{"formula": "InGaAlSb3", "sg": "Imm2", "xc": "PET-OMAD-S+D3(BJ) (machine-learned potential)", "mean lattice thermal conductivity at 300 K [W/(m K)]": 9.735, "mean lattice thermal conductivity at 300 K with a single isotope of each element [W/(m K)]": 9.805}
{"formula": "wulfenite (PbMoO4)", "sg": "I41/a", "xc": "GGA-PBEsol", "mean lattice thermal conductivity at 300 K [W/(m K)]": 1.422, "lattice thermal conductivity across the c axis at 300 K [W/(m K)]": 1.483, "lattice thermal conductivity along the c axis at 300 K [W/(m K)]": 1.302, "mean lattice thermal conductivity at 300 K with a single isotope of each element [W/(m K)]": 1.425, "expt.": "thermal conductivity = 1.5 W/(m K) (scheelite, single crystal, 298 K), thermal conductivity = 1.5 W/(m K) (same along a and c), thermal conductivity = 1.5 W/(m K) (along c)"}
{"formula": "magnesium cadmium zinc oxide (Mg2CdZn2O5)", "sg": "R-3m, No. 166", "case": "uniaxial strain ε = +1.5% along [1-100]", "xc": "PET-MAD-S 1.6 (machine-learned potential)", "remark": "doubtful: the result may have an error that comes from the set-up or the analysis", "mean lattice thermal conductivity at 300 K [W/(m K)]": 5.615, "lattice thermal conductivity across the c axis at 300 K [W/(m K)]": 6.306, "lattice thermal conductivity along the c axis at 300 K [W/(m K)]": 4.232, "mean lattice thermal conductivity at 300 K with a single isotope of each element [W/(m K)]": 5.695}
{"formula": "gallium aluminum antimonide (GaAl2Sb3)", "sg": "P3m1, No. 156", "case": "external pressure of 6 GPa", "xc": "PET-OMAD-S (machine-learned potential)", "mean lattice thermal conductivity at 300 K [W/(m K)]": 17.33, "lattice thermal conductivity across the c axis at 300 K [W/(m K)]": 18.73, "lattice thermal conductivity along the c axis at 300 K [W/(m K)]": 14.52, "mean lattice thermal conductivity at 300 K with a single isotope of each element [W/(m K)]": 17.59}
{"formula": "MgZnO2", "sg": "P4/nmm", "case": "at 1.5 GPa", "xc": "PET-OMAD-S (machine-learned potential)", "mean lattice thermal conductivity at 300 K [W/(m K)]": 11.08, "lattice thermal conductivity across the c axis at 300 K [W/(m K)]": 11.48, "lattice thermal conductivity along the c axis at 300 K [W/(m K)]": 10.28, "mean lattice thermal conductivity at 300 K with a single isotope of each element [W/(m K)]": 11.30}
{"formula": "Sr2SeTe", "sg": "R3m, No. 160", "xc": "PET-MAD-S 1.6+D3(BJ) (machine-learned potential)", "mean lattice thermal conductivity at 300 K [W/(m K)]": 1.625, "lattice thermal conductivity across the c axis at 300 K [W/(m K)]": 1.842, "lattice thermal conductivity along the c axis at 300 K [W/(m K)]": 1.192, "mean lattice thermal conductivity at 300 K with a single isotope of each element [W/(m K)]": 1.636}
{"formula": "ZnSiN2", "sg": "R-3m", "case": "+1.6% uniaxial strain along [0001]", "xc": "PET-MAD-S 1.6 (machine-learned potential)", "mean lattice thermal conductivity at 300 K [W/(m K)]": 9.481, "lattice thermal conductivity across the c axis at 300 K [W/(m K)]": 11.89, "lattice thermal conductivity along the c axis at 300 K [W/(m K)]": 4.666, "mean lattice thermal conductivity at 300 K with a single isotope of each element [W/(m K)]": 9.624}
{"formula": "InGaSb2", "sg": "R3m", "xc": "PET-OMAD-S (machine-learned potential)", "mean lattice thermal conductivity at 300 K [W/(m K)]": 7.652, "lattice thermal conductivity across the c axis at 300 K [W/(m K)]": 8.441, "mean lattice thermal conductivity at 300 K with a single isotope of each element [W/(m K)]": 7.708, "expt.": "Ga0.5In0.5Sb (alloy, F-43m): thermal conductivity = 0.053 W/(cm K) (polycrystal, 300 K)"}
{"formula": "gallium aluminum nitride (GaAl2N3)", "sg": "P-3m1, No. 164", "case": "external pressure of 4 GPa", "xc": "PET-OMat-S (machine-learned potential)", "mean lattice thermal conductivity at 300 K [W/(m K)]": 17.74, "lattice thermal conductivity across the c axis at 300 K [W/(m K)]": 18.99, "lattice thermal conductivity along the c axis at 300 K [W/(m K)]": 15.24, "mean lattice thermal conductivity at 300 K with a single isotope of each element [W/(m K)]": 17.86}
{"formula": "cadmium mercury zinc selenide (CdHgZn2Se4)", "sg": "R3m, No. 160", "xc": "GGA-PBEsol", "remark": "doubtful", "mean lattice thermal conductivity at 300 K [W/(m K)]": 1.519, "lattice thermal conductivity across the c axis at 300 K [W/(m K)]": 1.913, "lattice thermal conductivity along the c axis at 300 K [W/(m K)]": 0.733, "mean lattice thermal conductivity at 300 K with a single isotope of each element [W/(m K)]": 1.545}
{"formula": "elemental silicon-III", "xc": "GGA-PBEsol", "remark": "doubtful: two programs disagree under PBEsol; metallic, and in good metals electrons carry most of the heat; the lattice part leaves out scattering by electrons, so may be too high", "mean lattice thermal conductivity at 300 K [W/(m K)]": 16.63, "mean lattice thermal conductivity at 300 K with a single isotope of each element [W/(m K)]": 16.90, "expt.": "thermal conductivity = 20 W/(m K) (polycrystal, 300 K, measured total)"}
{"formula": "magnesium zinc oxide (Mg5Zn2O7)", "sg": "I4/mmm, No. 139", "case": "external pressure of 5 GPa", "xc": "r²SCAN", "mean lattice thermal conductivity at 300 K [W/(m K)]": 24.36, "lattice thermal conductivity across the c axis at 300 K [W/(m K)]": 27.71, "mean lattice thermal conductivity at 300 K with a single isotope of each element [W/(m K)]": 25.35}
{"formula": "magnesium zinc oxide (Mg6ZnO7)", "sg": "R-3m, No. 166", "xc": "r²SCAN", "mean lattice thermal conductivity at 300 K [W/(m K)]": 17.59, "lattice thermal conductivity across the c axis at 300 K [W/(m K)]": 20.99, "lattice thermal conductivity along the c axis at 300 K [W/(m K)]": 10.78, "mean lattice thermal conductivity at 300 K with a single isotope of each element [W/(m K)]": 18.70}
{"formula": "scandium gold tin germanide (Sc4Au4SnGe3)", "sg": "P-43m, No. 215", "xc": "PET-OMat-S (machine-learned potential)", "mean lattice thermal conductivity at 300 K [W/(m K)]": 8.178, "mean lattice thermal conductivity at 300 K with a single isotope of each element [W/(m K)]": 8.212}
{"formula": "gallium aluminum phosphide (Ga3Al4P7)", "sg": "R3m, No. 160", "xc": "PET-MAD-S 1.6+D3(BJ) (machine-learned potential)", "mean lattice thermal conductivity at 300 K [W/(m K)]": 46.62, "lattice thermal conductivity across the c axis at 300 K [W/(m K)]": 55.08, "lattice thermal conductivity along the c axis at 300 K [W/(m K)]": 29.70, "mean lattice thermal conductivity at 300 K with a single isotope of each element [W/(m K)]": 47.71}
{"formula": "Al8AsN7", "sg": "F-43m", "xc": "r²SCAN", "mean lattice thermal conductivity at 300 K [W/(m K)]": 54.06, "mean lattice thermal conductivity at 300 K with a single isotope of each element [W/(m K)]": 54.07}
{"formula": "Mg2ZnP2", "sg": "P3m1", "xc": "GGA-PBEsol", "remark": "doubtful: two programs disagree under PBEsol", "mean lattice thermal conductivity at 300 K [W/(m K)]": 2.123, "lattice thermal conductivity along the c axis at 300 K [W/(m K)]": 1.456}
{"formula": "magnesium zinc oxide (Mg3Zn2O5)", "sg": "I4/mmm, No. 139", "xc": "r²SCAN", "mean lattice thermal conductivity at 300 K [W/(m K)]": 14.73, "lattice thermal conductivity across the c axis at 300 K [W/(m K)]": 16.25, "mean lattice thermal conductivity at 300 K with a single isotope of each element [W/(m K)]": 15.07}
{"formula": "MgMoN2", "sg": "P63/mmc", "xc": "PET-OMat-S+D3(BJ) (machine-learned potential)", "mean lattice thermal conductivity at 300 K [W/(m K)]": 63.64, "lattice thermal conductivity across the c axis at 300 K [W/(m K)]": 79.86, "lattice thermal conductivity along the c axis at 300 K [W/(m K)]": 31.19, "mean lattice thermal conductivity at 300 K with a single isotope of each element [W/(m K)]": 79.88}
{"formula": "gallium monoarsenide", "xc": "r²SCAN", "mean lattice thermal conductivity at 300 K [W/(m K)]": 43.76, "mean lattice thermal conductivity at 300 K with a single isotope of each element [W/(m K)]": 44.90, "expt.": "thermal conductivity = 0.46 W/(cm K) (300 K)"}
{"formula": "gallium indium phosphide (GaIn2P3)", "sg": "Imm2, No. 44", "xc": "PET-MAD-S 1.6 (machine-learned potential)", "mean lattice thermal conductivity at 300 K [W/(m K)]": 39.75, "mean lattice thermal conductivity at 300 K with a single isotope of each element [W/(m K)]": 40.50}
{"formula": "carborundum", "sg": "P4_2/mnm, No. 136", "case": "uniaxial strain ε = -1% along [100]", "xc": "PET-MAD-S 1.6 (machine-learned potential)", "mean lattice thermal conductivity at 300 K [W/(m K)]": 373.5, "lattice thermal conductivity across the c axis at 300 K [W/(m K)]": 318.2, "lattice thermal conductivity along the c axis at 300 K [W/(m K)]": 484.1, "mean lattice thermal conductivity at 300 K with a single isotope of each element [W/(m K)]": 405.4, "expt.": "unstrained SiC (6H, P63mc): thermal conductivity = 4.9 W/(cm K) (298 K), thermal conductivity = 490 W/(m K) (single crystal, in the basal plane, 300 K, high purity), thermal conductivity = 273 W/(m K) (single crystal, along c, 300 K, semi-insulating)"}
{"formula": "Ga4AsP3", "sg": "P-43m, No. 215", "xc": "PET-OMAD-S (machine-learned potential)", "mean lattice thermal conductivity at 300 K [W/(m K)]": 35.61, "mean lattice thermal conductivity at 300 K with a single isotope of each element [W/(m K)]": 36.70}
{"formula": "rhombohedral Al4C3", "sg": "R-3m", "case": "+1.2% uniaxial strain along [11-20]", "xc": "PET-OMAD-S (machine-learned potential)", "mean lattice thermal conductivity at 300 K [W/(m K)]": 19.72, "lattice thermal conductivity across the c axis at 300 K [W/(m K)]": 20.91, "lattice thermal conductivity along the c axis at 300 K [W/(m K)]": 17.34, "mean lattice thermal conductivity at 300 K with a single isotope of each element [W/(m K)]": 19.76}
{"formula": "CdHg3Se3Te", "sg": "R3m", "xc": "GGA-PBEsol", "remark": "doubtful", "mean lattice thermal conductivity at 300 K [W/(m K)]": 0.683, "lattice thermal conductivity along the c axis at 300 K [W/(m K)]": 0.719, "mean lattice thermal conductivity at 300 K with a single isotope of each element [W/(m K)]": 0.684}
{"formula": "indium aluminum phosphide (InAl3P4)", "sg": "R3m, No. 160", "xc": "PET-MAD-S 1.6+D3(BJ) (machine-learned potential)", "mean lattice thermal conductivity at 300 K [W/(m K)]": 35.82, "lattice thermal conductivity across the c axis at 300 K [W/(m K)]": 47.23, "lattice thermal conductivity along the c axis at 300 K [W/(m K)]": 13.00, "mean lattice thermal conductivity at 300 K with a single isotope of each element [W/(m K)]": 35.89}
{"formula": "Ga4P3Bi", "sg": "P-43m", "xc": "PET-MAD-S 1.6 (machine-learned potential)", "mean lattice thermal conductivity at 300 K [W/(m K)]": 15.21, "mean lattice thermal conductivity at 300 K with a single isotope of each element [W/(m K)]": 15.46}
{"formula": "SnSi3S8", "sg": "P-4, No. 81", "xc": "PET-OMAD-S (machine-learned potential)", "mean lattice thermal conductivity at 300 K [W/(m K)]": 3.094, "lattice thermal conductivity across the c axis at 300 K [W/(m K)]": 3.270, "lattice thermal conductivity along the c axis at 300 K [W/(m K)]": 2.740, "mean lattice thermal conductivity at 300 K with a single isotope of each element [W/(m K)]": 3.126}
{"formula": "B3N2P", "sg": "Imm2, No. 44", "case": "biaxially strained by -1% in the (100) plane", "xc": "PET-MAD-S 1.6 (machine-learned potential)", "mean lattice thermal conductivity at 300 K [W/(m K)]": 142.7, "mean lattice thermal conductivity at 300 K with a single isotope of each element [W/(m K)]": 158.1}
{"formula": "LiO", "sg": "C2/m", "xc": "PET-MAD-S 1.6 (machine-learned potential)", "mean lattice thermal conductivity at 300 K [W/(m K)]": 10.63, "mean lattice thermal conductivity at 300 K with a single isotope of each element [W/(m K)]": 10.71}
{"formula": "LiScAuAl", "sg": "F-43m", "xc": "r²SCAN", "mean lattice thermal conductivity at 300 K [W/(m K)]": 9.427, "mean lattice thermal conductivity at 300 K with a single isotope of each element [W/(m K)]": 9.534}
{"formula": "MgZnSSe", "sg": "Pmm2", "case": "at 1 GPa", "xc": "r²SCAN", "mean lattice thermal conductivity at 300 K [W/(m K)]": 16.07, "mean lattice thermal conductivity at 300 K with a single isotope of each element [W/(m K)]": 17.05}